Simulation summary

With HSE, we obtain for In₂CuLiSe₄ in I-4 a theoretical least direct gap of 1.53 eV. Experiment gives In2CuLiSe4 (alloy, I-42d) a band gap of 1.5 eV. With r²SCAN, we obtain for Fe3Co4Si in I4/mmm a width of the hyperbolic range of photon energy of 0.00 eV, a chroma C* of 2, a lightness L* of 78.1, a redness a* of 1, a yellowness b* of 1 and a least plasma energy over polarisations of 5.76 eV. Calculations on EuCd2I6 in R-3m with r2SCAN+rVV10 yield a free path beyond which half of the heat is carried at 300 K by the Boltzmann equation in r2SCAN of 11.7 nm and a share of the heat-carrying phonons' scattering that is by four-phonon collisions at 300 K by the Boltzmann equation in r2SCAN of 12.9 %. Calculations on a (101) slab of Ag₂LaSb₂ in P4/nmm with r2SCAN+rVV10 yield a surface energy of 0.6 J/m2. With r²SCAN, we obtain for InHf₄C₃ in P6₃/mmc a root-mean-square Fermi velocity of 5.92 10⁵ m/s, a plasma frequency along a of 3.85 eV, a plasma frequency along b of 3.85 eV and a plasma frequency along c of 1.70 eV. Calculations on Cr₂MnNiY₄O₁₂ in P-1 (temperature: 300) with Boltzmann equation in r2SCAN yield a mean width of the phonons, as a share of their frequency, at 300 K by the Boltzmann equation in r2SCAN of 1.50 % and a share of the lattice thermal conductivity that is tunnelling between modes at 300 K by the Boltzmann equation in r2SCAN of 5.31 %. With r²SCAN, we obtain for WInO₄ in P-1 a density of 8.41 g/cm³, an energy above competing phases of 45 meV/atom and a cohesive energy of 5.66 eV/atom. Calculations on CaAg2S2 in P-3m1 with HSE yield a theoretical band gap of 1.9 eV. Calculations on orthorhombic CoMnSi in Pnma with GGA-PBEsol yield a mean spin polarisation of a current that phonons alone scatter of 72 %, a largest spin polarisation along any direction of a current that phonons alone scatter of 84 %, a size of the mean spin polarisation of a current that phonons alone scatter of 72 % and a phonon-limited resistivity at 300 K along the best direction of 45.88 μΩ cm. Calculations on SnCuLi₂ in F-43m with r²SCAN yield a shear modulus of 38 GPa and a Young's modulus of 93 GPa. Calculations on PtMn₃ in P6₃/mmc with r²SCAN yield a volume of 15 Å³/atom. Measurements on PtMn3 (Pm-3m) find a volume of 14.08 Å³/atom (diffraction). With r2SCAN+rVV10, we obtain for Mg2Ga2S5 in P-3m1 a volume of 20 Å³/atom. Calculations on Sn₃BaS₄ in P2₁/c (temperature: 900, bands: hse06, carriers: holes, doping: 19) with perturbation theory (r2SCAN) yield an electronic permittivity, as AMSET was given it of 9.1. With an optimally tuned hybrid with spin-orbit coupling, we obtain for HgMg₃Se₄ in P-43m a theoretical band gap of 2.9 eV. Calculations on a (01-11) slab of Al₂GaNi₂ in P-3m1 (non-spin-polarized) with GGA-PBEsol yield a work function of 4.4 eV. With r2SCAN+rVV10, we obtain for the (10-12) surface of SrMg2Sb2 in P-3m1 a surface energy of 0.7 J/m2. With r2SCAN+rVV10, we obtain for SnCdAg₂SeS₃ in Pc a formation energy of -0.4 eV/atom. Calculations on Zn₃MgTe₄ in I-42m with DD-RSH-CAM with spin-orbit coupling yield a theoretical band gap of 2.7 eV. In experiments on Zn3MgTe4 (alloy, F-43m), the band gap is 2.4 eV (UV-vis-NIR transmittance). With r²SCAN, we obtain for WTiB in Cmcm a theoretical band gap of 0.0 eV. Calculations on GaLa₃Se₆ in Cmc2₁ with HSE yield a theoretical band gap of 2.5 eV. With r²SCAN, we obtain for FeZr₆Te₂ in P-62m (remark: the magnetic order is undecided) a largest atomic moment of 1.81 μB, a magnetisation of 0.08 T and a size of the spin polarisation at Fermi level of 7 %. Calculations on ErCu2In in Fm-3m with r2SCAN with the coupling to phonons yield a Sommerfeld coefficient γ in r2SCAN, with any correction for spin-orbit coupling of 4.46 mJ/(mol K²). Calculations on HgAs₂ in P6₃/mmc (temperature: 600, bands: hse06, doping: 21) with Boltzmann transport with scattering in proportion to the density of states (r2SCAN's bands fitted to HSE06's, with spin-orbit coupling) yield a Seebeck coefficient with 10²¹ electrons per cm³ at 600 K, with scattering in proportion to the density of states of -42 μV/K and a Seebeck coefficient with 10²¹ holes per cm³ at 600 K, with scattering in proportion to the density of states of 22 μV/K. Calculations on Al₂Ti₅C₃ in R-3m with r²SCAN yield a resistivity at 300 K of a square wire 8 nm wide in r2SCAN, with any correction for spin-orbit coupling of 20.0 μΩ cm, a Drude lifetime of the electrons at 300 K in r2SCAN, with any correction for spin-orbit coupling of 26.3 fs, a phonon-limited resistivity at 77 K by Ziman's formula in r2SCAN, with any correction for spin-orbit coupling of 0.94 μΩ cm, a plasma energy in r2SCAN, with any correction for spin-orbit coupling of 3.45 eV, a rise of the phonon-limited resistivity with temperature at 300 K in r2SCAN, with any correction for spin-orbit coupling of 0.453 % per K and a ratio of the highest to the lowest resistivity by direction of 7.07. Calculations on a (311) slab of Zr₃GeSi in Cmmm with r²SCAN yield a work function of 3.7 eV. With r²SCAN, we obtain for a (100) slab of body-centered tetragonal indium a surface energy of 0.4 J/m2. In the lab, In (I4/mmm) shows a mean surface energy of 0.674 J/m² (high temperature, near melting point). Calculations on LaPd3H6 in R3 with Meep, on r2SCAN yield a wire-grid extinction ratio at 248 nm of 30.5 dB and a wire-grid transmittance at 248 nm of 44 %. Calculations on BaMgO2 in P3121 with r²SCAN yield a lattice thermal conductivity in its best direction at 300 K by the Boltzmann equation in r2SCAN of 4.40 W/(m K). Calculations on ScKGe₂O₆ in C2/c with HSE yield a theoretical least direct gap of 5.70 eV, a theoretical band gap with spin-orbit coupling of 5.62 eV, a density of 4.08 g/cm³ and an energy above competing phases of -14 meV/atom. Calculations on ZnMg₂O₃ in Immm (temperature: 300) with Boltzmann equation in r2SCAN yield a mean lattice thermal conductivity in r2SCAN at 300 K of 17.35 W/(m K), a lattice thermal conductivity in its worst direction at 300 K by the Boltzmann equation in r2SCAN of 15.81 W/(m K), a mean width of the phonons, as a share of their frequency, in r2SCAN at 300 K of 1.9 % and a share of the lattice thermal conductivity that is tunnelling between modes at 300 K by the Boltzmann equation in r2SCAN of 3.06 %. With r²SCAN, we obtain for a (10-10) slab of InVNbC in P6₃mc a surface energy of 1.8 J/m2. Calculations on beta-K2SO4-type barium orthosilicate with r2SCAN0 yield a theoretical least direct gap of 7.55 eV, a density of 5.51 g/cm³ and an energy above competing phases of -78 meV/atom. In the lab, Ba2SiO4 (Pnma) shows a density of 5.48 g/cm³ (Eu2+-activated phosphor).